Calculated properties

LDA gives antifluorite dipotassium selenide a volume of 34.7 Å³/atom. In the lab, it shows a volume of 37.69 Å³/atom (diffraction).
PBEsol gives matlockite (PbFCl) (under 2 GPa) an electron effective mass of 0.40 m_e.